Calculated properties

Within PBEsol, K2ZnZrO4 [F-43m] (at 6 GPa) is found to have an average volume per atom of 20.3 Å3/atom. Within PBE, ZrN (zirconium(III) nitride) [P-6m2] is found to have an average volume per atom of 12.6 Å3/atom. Measurements on ZrN (Fm-3m) find a volume of 11.99 Å³/atom (diffraction). YHF2 [P4/mmm] was studied in PBE, where its C33 equals 92.25 GPa and its C44 equals 8.15 GPa. K2BiAsSnS6 [P3] (+2% isotropic strain within the (0001) plane) was studied in LDA, where its computed minimum direct energy gap equals 1.604 eV.